Simulation summary

Crystal & Space group & System & Functional & Mean atomic volume [Å³ per atom] & measured \\
\hline
ordered K$_{0.5}$Rb$_{0.5}$Au & Fm$\bar{3}$m & -1.6% biaxial strain in the (001) plane & PBE & 34 & - \\
Au & - & at 16 GPa & MACE-MPA-0 (machine-learned potential) & 17 & Au (Fm-3m) at ambient pressure: volume = 16.96 Å³/atom (diffraction) \\
B20 CoSi & P213 & +0.5% biaxial strain in the (001) plane & PET-OMAD-S (machine-learned potential) & 11 & - \\
YDy3Ni4Sb4 & P-43m & at 12 GPa & r2SCAN & 19 & - \\
D022 TiAl$_{3}$ & - & - & MACE-MPA-0 (machine-learned potential) & 16 & - \\
indium lithium selenide (InLiSe) & P4/mmm & - & PBEsol & 24 & - \\
CoCuSbP & P3m1 & -1% biaxial strain in the (11-20) plane & PBE & 16 & - \\
europium palladium germanide (EuPd$_{2}$Ge$_{2}$) & P4/nmm & - & PBE & 20 & - \\
ordered In$_{0.875}$Al$_{0.125}$P$_{0.875}$As$_{0.125}$ & Pm & +0.5% biaxial strain in the (001) plane & r2SCAN & 26 & - \\
Ag7Mg & P-6m2 & - & PBEsol & 17 & - \\
MoP & P-6m2 & at 10 GPa & LDA & 13 & MoP (P-6m2) at ambient pressure: volume = 14.35 Å³/atom (diffraction) \\
titanium niobium carbide (TiNbC$_{2}$) & P4/mmm & - & PET-MAD-S 1.6 (machine-learned potential) & 11 & - \\
Si$_{2}$CGe & Pmn2$_{1}$ & - & TPSS & 15 & - \\
sodium indium tin oxide (NaInSnO$_{4}$) & Pmc2$_{1}$ & - & SevenNet-l3i5 (machine-learned potential) & 13 & - \\
InB$_{2}$PAs$_{2}$ & P3m1 & - & LDA & 17 & - \\
CuMn$_{2}$AsSe$_{4}$ & Cm & - & PBEsol & 23 & - \\
Si2GeSn & P3m1 & -3% biaxial strain in the (0001) plane & GFN1-xTB (tight binding) & 24 & - \\
rubidium sodium selenide (Rb$_{5}$NaSe$_{3}$) & P$\bar{6}$2m & - & vdW-DF-cx & 39 & - \\
hexagonal Na$_{3}$Sb & P6$_{3}$/mmc & -2.4% biaxial strain in the (11-20) plane & SevenNet-l3i5 (machine-learned potential) & 29 & unstrained Na3Sb (P63/mmc): volume = 29.48 Å³/atom (diffraction) \\
indium gallium aluminum nitride (In$_{2}$GaAl$_{3}$N$_{6}$) & P31m & -1.2% uniaxial strain along [0001] & PBE & 12 & - \\
molybdenum iron arsenide (MoFeAs$_{8}$) & P$\bar{3}$1c & - & PBE & 18 & - \\
schuetteite (Hg$_{3}$SO$_{6}$) & P3$_{1}$21 & +1.2% biaxial strain in the (0001) plane & rev-vdW-DF2 & 15 & unstrained Hg3SO6 (P31): volume = 14.37 Å³/atom (diffraction) \\
zinc blende Si$_{0.5}$Sn$_{0.5}$ & - & -1% uniaxial strain along [111] & GFN1-xTB (tight binding) & 27 & - \\
Ga5AlP6 & R3 & - & PBE & 21 & - \\
ordered Cs$_{0.6}$Rb$_{0.4}$Br$_{0.4}$I$_{0.6}$ & I4/mmm & +1.6% uniaxial strain along [001] & PET-OMAD-S (machine-learned potential) & 50 & - \\
WMoS3Se & P3m1 & - & LDA & 18 & - \\
ordered Ta$_{0.625}$Nb$_{0.375}$C & R3m & - & PET-OMAD-S (machine-learned potential) & 11 & - \\
vanadium aluminum oxide (VAlO$_{3}$) & R32 & +1% biaxial strain in the (0001) plane & PBEsol & 9 & - \\
ordered Cd$_{0.8}$Hg$_{0.2}$Se & I$\bar{4}$m2 & +2% biaxial strain in the (100) plane & PBEsol & 29 & - \\
intermetallic FeNiBi$_{2}$ & Cmmm & +1.2% uniaxial strain along [100] & MACE-MPA-0 (machine-learned potential) & 20 & - \\
ordered InP$_{0.5}$As$_{0.25}$Sb$_{0.25}$ & Pmm2 & - & PBEsol & 28 & - \\
strontium bismuth tantalum oxide (Sr$_{2}$BiTaO$_{6}$) & Pmm2 & - & PBEsol & 17 & - \\